First-principles data

Calculations on Sr2RuSnO6 (I4/m) (+1.6% uniaxial strain along [001]) with DFT-PBEsol yield a lattice constant a of 5.560 Å, a lattice constant c of 8.247 Å, a density of 6.397 g/cm³, a mean distance to the nearest neighbour of 2.113 Å, a shortest distance from Sn to its first shell of neighbours of 2.046 Å and a longest distance from Sn to its first shell of neighbours of 2.110 Å.
Calculations on ordered Mo0.5W0.5PI (P-6m2, hexagonal) (at 2 GPa) with PBE+D3(BJ) yield a volume of 19.4 Å³/atom.
Calculations on Ba2ZrSnO6 (P4/mmm) with DFT-PBEsol (remark: doubtful) yield a hole mass (harmonic mean over directions) of 1.152 m_e.
Calculations on MnFePtPd (P4mm) with MACE-MPA-0 (machine-learned potential) (remark: not the ground state) yield an elastic constant C11 of 176.7 GPa, an elastic constant C12 of 235.6 GPa, an elastic constant C13 of 145.0 GPa, an elastic constant C33 of 240.6 GPa and an elastic constant C44 of 85.39 GPa.
With PET-OMat-S (machine-learned potential), we obtain for RuNiSi2 (Pmc21, orthorhombic) a shear modulus (Hill average) of 102.3 GPa, a Young's modulus (Hill average) of 260.4 GPa, a Poisson's ratio (Hill average) of 0.273, a longitudinal speed of sound in a polycrystal of 6.868 km/s, a transverse speed of sound in a polycrystal of 3.839 km/s and an elastic Debye temperature of 542.3 K.
Calculations on LiAlNb2O6 (Pmm2, orthorhombic) (at 6 GPa) with DFT-r2SCAN yield a longest distance from Li to its first shell of neighbours of 2.219 Å and a change in volume of -4.857 %.
Calculations on Li3La (P4/mmm, tetragonal) with WC (remark: doubtful: it includes the strain energy of another functional's geometry) yield an energy relative to the Fm-3m structure of 73.22 meV/atom.
Calculations on YGa2 (P6/mmm, hexagonal) with DFT-PBEsol (remark: doubtful) yield a lattice constant a of 4.165 Å, a lattice constant c of 4.034 Å and a mean distance from the Ga site to its 3 nearest neighbours of 2.405 Å. In the lab, it shows a = 4.217, c = 4.111 Å (diffraction).
Calculations on SrCaTiSnO6 (Pmm2) with DFT (LDA) yield a lowest optical phonon at the zone centre (negative if imaginary) of -91.87 cm⁻¹.
With DFT-PBEsol, we obtain for FeCoMnNi (Pmmm) a formation energy of 0.04 eV/atom.
Calculations on ordered Ti0.25Zr0.75O2 (P-4m2, tetragonal) with DFT-PBEsol yield a formation energy of -3.38 eV/atom.
With rev-vdW-DF2, we obtain for AlBN2 (Aem2) a computed band gap of 2.26 eV.
With DFT-PBE, we obtain for ZrVSi2 (Pmmm, orthorhombic) (same cell size and shape as ZrHfSi2) (remark: doubtful) a mean Fermi velocity of 3.367 10⁵ m/s.
With DFT (LDA), we obtain for BC2As (Pmm2, orthorhombic) a computed band gap of 0.00 eV.
Calculations on InS (P63mc) with DFT-PBE yield a mean Fermi velocity of 4.140 10⁵ m/s.
With DFT-PBEsol, we obtain for K2SbNbO6 (Pmm2, orthorhombic) (biaxially strained by -3% in the (100) plane, cell otherwise fixed) an electron effective mass of 0.27 m_e.
With DFT (LDA), we obtain for ordered KCl0.75Br0.25 (Pmmm, orthorhombic) (biaxially strained by +2.4% in the (010) plane) a hole mass (harmonic mean over directions) of 0.959 m_e, an energy relative to the unstrained cell of 3.940 meV/atom and a mean in-plane stress, positive in tension of 1.038 GPa.
Calculations on FeCoNi2 (Pmma, orthorhombic) (biaxially strained by +0.8% in the (001) plane) with DFT-PBEsol yield a lattice constant a of 4.959 Å, a lattice constant b of 3.503 Å, a lattice constant c of 4.911 Å, a density of 9.038 g/cm³, a mean distance to the nearest neighbour of 2.449 Å and a shortest distance from Co to its first shell of neighbours of 2.456 Å.
Calculations on a sheet of TiSnS4 (-2.4% biaxial strain in its plane) with DFT-PBE yield a work function of 6.17 eV.
With PET-OMat-S (machine-learned potential), we obtain for MnNbBi2 (P-3m1, trigonal) a bulk modulus of 55 GPa.
With PBE+D3(BJ), we obtain for wurtzite-derived zinc silicon nitride (remark: doubtful: it includes the strain energy of another functional's geometry) a formation energy of -0.87 eV/atom.
With r2SCAN+rVV10, we obtain for CrSb2F12 (P-1) an electron effective mass of 1.01 m_e.
Calculations on Ba2LaAg5S6 (C2/m, monoclinic) (biaxially strained by +2.4% in the (001) plane, cell otherwise fixed) with DFT-PBEsol yield a hole mass (harmonic mean over directions) of 0.737 m_e, an energy relative to the unstrained cell of 10.01 meV/atom and a mean in-plane stress, positive in tension of 2.809 GPa.
Calculations on CuAlCr4S8 (F-43m, cubic) with PW91 (remark: doubtful) yield a density of states within about 0.4 eV of the Fermi level of 0.103 states/eV per atom and a spin polarisation near the Fermi level of 26.57 %.
With PBE+D3(BJ), we obtain for ordered TaMoS2.5Se1.5 (Pm, monoclinic) a volume of 19.0 Å³/atom.
Calculations on FeCl2 (iron(II) chloride) (C2/m, monoclinic) with DFT-r2SCAN (remark: not the ground state) yield a computed band gap of 0.42 eV.
With RPBE, we obtain for LaB2C2 (P4/mbm, tetragonal) (under uniaxial strain of +1.5% in the [110] direction) a density of states within about 0.2 eV of the Fermi level of 0.194 states/eV per atom.
Calculations on Ba3SnTi2O9 (P4/mmm) (at 8 GPa) with MACE-MPA-0 (machine-learned potential) yield a volume of 13.0 Å³/atom.
Calculations on TiCr3N2 (Imm2, orthorhombic) (same cell size and shape as TiMo3N2) with DFT-PBEsol (remark: doubtful) yield a computed band gap of 0.00 eV.
With DFT-PBE, we obtain for Mn6Ga2CN (P4/mmm, tetragonal) (under uniaxial strain of -2.25% in the [001] direction) a magnetic moment of 0.70 μB/atom.
With mBJ, we obtain for ordered Hf0.25Zr0.75O2 (P-4m2, tetragonal) a computed smallest direct gap of 5.166 eV.
Calculations on Li2ZrN2 (lithium zirconium nitride) (P-3m1, trigonal) (under uniaxial strain of +1.5% in the [11-20] direction) with DFT-PBEsol yield a static dielectric constant of 36.0.